Computed values

MS1 gives rhombohedral SiSn (R3m) an average volume per atom of 27.4 Å³/atom. DFT (PBEsol) predicts that monoclinic RbTlIn2Cl4 (P2/m) has an average volume per atom of 32.1 Å³/atom. DFT (PBEsol) gives rhombohedral Cs2Sn2O3 (R-3m) an average volume per atom of 25.5 Å³/atom. In the lab, Cs2Sn2O3 (Pnma) shows a volume of 26.63 Å³/atom (diffraction). DFT (r2SCAN) gives orthorhombic ScWO4 (Cmmm) an average volume per atom of 11.6 Å³/atom. DFT (r2SCAN) gives YIn2BiSeS3 (Pm) an average volume per atom of 28.0 Å³/atom. GAM gives orthorhombic Co2Al2SiGe (Imma) (remark: doubtful) an average volume per atom of 13.0 Å³/atom. DFT (PBEsol) predicts that GaAl3As2Bi2 (Cm) has an average volume per atom of 27.1 Å³/atom. rev-vdW-DF2 gives Ba2CuZn (R3m) an average volume per atom of 36.2 Å³/atom. DFT (r2SCAN) gives monoclinic MnFe5 (P2/m) (remark: doubtful: the cell isn't fully relaxed) an average volume per atom of 11.6 Å³/atom. DFT (PBEsol) predicts that tetragonal SrAg2Se2 (I4/mmm) has an average volume per atom of 22.6 Å³/atom. rVV10 gives monoclinic Hf3Te2SH3Br3 (Cm) an average volume per atom of 20.6 Å³/atom. OFR2 predicts that rhombohedral ZnHfO3 (R-3) has an average volume per atom of 11.4 Å³/atom. DFT (PBEsol) gives YLu3Zr2P6 (Amm2) (-1.5% biaxial strain in the (010) plane) an average volume per atom of 19.0 Å³/atom. hybrid DFT (HSE06) gives tetragonal Ta2Ti2GeSi (P4mm) an average volume per atom of 15.8 Å³/atom. DFT-LDA gives Y4AgGa (P4/mmm) an average volume per atom of 24.6 Å³/atom. PBEsol+D3(BJ) predicts that orthorhombic GaAl2As2Sb (Imm2) ((010) biaxial strain, ε = +2.4%) has an average volume per atom of 25.3 Å³/atom. BEEF-vdW predicts that LaRuSi (P4/nmm) has an average volume per atom of 21.5 Å³/atom. In experiments on it, the volume is 20.92 Å³/atom (diffraction). Stillinger-Weber (force field) predicts that Hg3STe2 (Cmc21) has an average volume per atom of 30.5 Å³/atom. PBEsol+D3(BJ)-ATM predicts that L10 VIr (P4/mmm) has an average volume per atom of 13.2 Å³/atom. In experiments on it, the volume is 13.79 Å³/atom (diffraction). rev-vdW-DF2 gives tetragonal In3Al2Sb5 (I-4m2) an average volume per atom of 33.3 Å³/atom. MACE-MPA-0 (machine-learned potential) gives cubic CaYCdAg (F-43m) an average volume per atom of 26.0 Å³/atom. optB88-vdW gives rhombohedral SrAg2Al (R-3m) an average volume per atom of 24.9 Å³/atom. r2SCAN+D3(BJ) gives tetragonal IrO2 (P4_2/mnm) an average volume per atom of 10.5 Å³/atom. When IrO2 (P42/mnm) is measured, the volume is 10.68 Å³/atom (diffraction). PET-OMat-S+D3(BJ) (machine-learned potential) gives monoclinic In2SeS (Cm) (remark: doubtful: it relaxed to a cell whose proportions differ from the given one's by over 8%) an average volume per atom of 24.1 Å³/atom. DFT (PBEsol) gives trigonal TiCo2ZnGe2 (P-3m1) an average volume per atom of 13.1 Å³/atom. PET-OMat-S+D3(BJ) (machine-learned potential) predicts that orthorhombic Al3PAsSb (C222_1) has an average volume per atom of 23.7 Å³/atom. AM05 gives rhombohedral MgGeN2 (R3m) (+1% axial strain in the [0001] direction) an average volume per atom of 12.4 Å³/atom. hybrid DFT (HSE06) predicts that tetragonal LiLaS2 (I4_1/amd) has an average volume per atom of 23.8 Å³/atom. DFT (PBEsol) predicts that Mg3Sc3Cu2 (P-62m) has an average volume per atom of 19.6 Å³/atom. PET-OMat-S+D3(BJ) (machine-learned potential) predicts that AsSBr (P21/m) has an average volume per atom of 25.2 Å³/atom. DFT (PBEsol) predicts that tetragonal Mn3AuN (P-4m2) has an average volume per atom of 11.6 Å³/atom. DFT (PBEsol) gives trigonal Co2Al2Ge (P-3m1) an average volume per atom of 13.2 Å³/atom.